First-principles data

monoclinic C2N3Nb5 [Cm, No. 8], point defect Ta(Nb) (site 3 of 5), 1 out of 15 by PBE → lattice constant a 7.744 Å, lattice constant b 2.999 Å, lattice constant c 10.05 Å, mean distance from the doped site to its 6 nearest neighbours 2.239 Å, change in volume per atom -0.009 %
monoclinic CaCd5O6 [C2/m, No. 12], point defect N(O) (next to 2 Ca and 4 Cd), 1 out of 12 by PBE → lattice constant a 17.60 Å, lattice constant b 3.407 Å, lattice constant c 5.852 Å, mean distance from the doped site to its 6 nearest neighbours 2.392 Å, change in volume per atom 0.365 %
chalcopyrite-type ZGP by PBE → lattice constant a 5.504 Å, lattice constant c 10.86 Å; vs expt.: a = 5.465, c = 10.708 Å (chalcopyrite, single crystal)
monoclinic As2Ga6PSb3 [Pm, No. 6] by PBEsol → lattice constant a 7.167 Å, lattice constant b 4.144 Å, lattice constant c 10.14 Å
orthorhombic ordered K0.5Na0.5LiTe [Pmma, No. 51] by PBEsol → lattice constant a 6.556 Å, lattice constant b 6.587 Å, lattice constant c 7.489 Å
orthorhombic Al2GaSb3 [Imm2, No. 44], point defect Se(Sb) (next to 2 Al and 2 Ga), 1 out of 15 by PBEsol → lattice constant a 4.353 Å, lattice constant b 13.00 Å, lattice constant c 6.140 Å, mean distance from the doped site to its 4 nearest neighbours 2.606 Å, change in volume per atom -0.416 %
Ge3Si2C3 [P3m1] by PBE → lattice constant a 3.374 Å, lattice constant c 11.34 Å
W3MoSi8 [P2/m], Hf substituting for W (site 1 of 2), 1 in 6 by PBEsol → lattice constant a 4.556 Å, lattice constant b 4.547 Å, lattice constant c 7.880 Å, mean distance from the doped site to its 10 nearest neighbours 2.652 Å, change in volume per atom 1.992 %
rhombohedral BHfNTi [R3m, No. 160] by PBE → lattice constant a 3.190 Å, lattice constant c 15.92 Å
Ga2AlN3 [P3m1], Zn substituting for Al (site 2 of 2), 25% Zn by PBEsol → lattice constant a 3.161 Å, lattice constant c 15.49 Å, mean distance from the doped site to its 4 nearest neighbours 1.982 Å, change in volume per atom 0.941 %
BaSnF4 [P4/nmm] by r²SCAN+D3(BJ) → lattice constant a 4.321 Å; vs expt.: a = 4.354 Å (tetragonal ordered fluorite-type, powder, diffraction)
monoclinic Cd2Mg3Se6Zn [Cm, No. 8], point defect P(Se) (site 5 of 6), dopant: P, 16.7% by PBEsol → lattice constant a 15.39 Å, lattice constant b 4.122 Å, lattice constant c 10.13 Å, mean distance from the doped site to its 4 nearest neighbours 2.509 Å, change in volume per atom -1.356 %
monoclinic ordered MoSSe0.25Te0.75 [Cm, No. 8], vanadium dopant on a molybdenum site (next to 4 S and 2 Se), 1 out of 8 by PBE+D3(BJ) → lattice constant a 26.12 Å, lattice constant b 3.283 Å, lattice constant c 5.697 Å, mean distance from the doped site to its 6 nearest neighbours 2.410 Å, change in volume per atom -1.168 %
trigonal Al2GaP3 [P3m1, No. 156] by PBE → lattice constant a 3.894 Å, lattice constant c 9.532 Å
trigonal ordered In0.5Ga0.25Al0.25N [P3m1, No. 156], point defect Zn(Al), 1 out of 4 by PBE → lattice constant a 3.375 Å, lattice constant c 11.07 Å, mean distance from the doped site to its 4 nearest neighbours 2.100 Å, change in volume per atom 0.858 %
hexagonal GeMn3 [P6_3/mmc, No. 194] by PBEsol → lattice constant a 5.087 Å, lattice constant c 4.104 Å; vs expt.: a = 5.347 Å (D0_19, composition Mn3.4Ge)
ilmenite-type potassium metaantimonate, point defect Mo(Sb), 1 out of 8 by PBE → lattice constant a 5.493 Å, lattice constant c 18.46 Å, mean distance from the doped site to its 6 nearest neighbours 1.982 Å, change in volume per atom -0.196 %
HfZrTi2Se8 [P3m1] by r²SCAN+D3(BJ) → lattice constant a 3.663 Å, lattice constant c 24.34 Å
tetragonal ordered W0.5Mo0.5O3 [P4mm, No. 99], point defect N(O) (next to 1 W), 1 out of 24 by PBEsol → lattice constant a 5.314 Å, lattice constant c 3.961 Å, mean distance from the doped site to its nearest neighbour 1.798 Å, change in volume per atom 0.333 %
CuAu-ordered Ga0.5Al0.5As by r2SCAN → lattice constant a 4.013 Å, lattice constant c 5.669 Å, density 4.484 g/cm³, mean distance to the nearest neighbour 2.456 Å, mean distance from As to its 4 nearest neighbours 2.457 Å
trigonal AlGa5N6 [P31m, No. 157] by r2SCAN → lattice constant a 5.497 Å, lattice constant c 5.161 Å, density 5.651 g/cm³, mean distance to the nearest neighbour 1.923 Å, shortest distance between two atoms 1.888 Å
Sr2NiWO6 [I4/m], N substituting for O (6-fold site), 1 in 18 by PBEsol → lattice constant a 5.521 Å, lattice constant c 7.818 Å, mean distance from the doped site to its 2 nearest neighbours 1.869 Å, change in volume per atom -1.040 %
half-Heusler ScPtSb [F-43m] by r2SCAN → lattice constant a 6.352 Å; vs expt.: a = 6.312 Å (powder)
hexagonal MoN2Nb [P-6m2, No. 187], point defect In(Mo), 1 out of 9 by PBEsol → lattice constant a 2.939 Å, lattice constant c 5.494 Å, mean distance from the doped site to its 6 nearest neighbours 2.274 Å, change in volume per atom 1.403 %
alpha-cristobalite silicon dioxide [P4_12_12, No. 92], point defect B(Si), 1 out of 8 by LDA → lattice constant a 4.869 Å, lattice constant c 6.677 Å, mean distance from the doped site to its 4 nearest neighbours 1.446 Å, change in volume per atom -6.411 %
monoclinic potassium niobium oxide [Pm, No. 6] by PBE → lattice constant a 3.992 Å, lattice constant b 3.992 Å, lattice constant c 4.224 Å; vs expt.: KNbO3 (Pm): a = 4.05, b = 3.992, c = 4.021 Å (nanostructure, on the paper's own axes)
SiCO4 [C2221], B substituting for C, 1 in 4 by PBEsol → lattice constant a 6.361 Å, lattice constant b 6.364 Å, lattice constant c 6.221 Å, mean distance from the doped site to its 4 nearest neighbours 1.455 Å, change in volume per atom 3.307 %
GeBiSbTe4 [R3m] by rev-vdW-DF2 → lattice constant a 4.325 Å, lattice constant c 41.18 Å, density 6.822 g/cm³, mean distance to the nearest neighbour 3.030 Å, mean spacing of the layers 13.73 Å
tetragonal ordered Sn0.5Si0.5O2 [P-42_1m, No. 113], point defect N(O) (4-fold site), dopant: N, 12.5% by PBEsol → lattice constant a 4.489 Å, lattice constant c 6.000 Å, mean distance from the doped site to its 4 nearest neighbours 2.069 Å, change in volume per atom 1.697 %
TiO2-II [Pbcn], Ga substituting for Ti, 25% Ga by r2SCAN → lattice constant a 4.517 Å, lattice constant b 5.589 Å, lattice constant c 4.920 Å, mean distance from the doped site to its 6 nearest neighbours 1.983 Å, change in volume per atom 0.779 %
tetragonal Al4CuZn [I422, No. 97], point defect Cd(Cu), 1 out of 4 by PBE → lattice constant a 6.222 Å, lattice constant c 5.063 Å, mean distance from the doped site to its 10 nearest neighbours 2.775 Å, change in volume per atom 4.130 %
SrTiO3 [Pm], Bi substituting for Ti, 1 in 6 by PBE → lattice constant a 4.078 Å, lattice constant b 3.989 Å, lattice constant c 4.038 Å, mean distance from the doped site to its 6 nearest neighbours 2.178 Å, change in volume per atom 6.616 %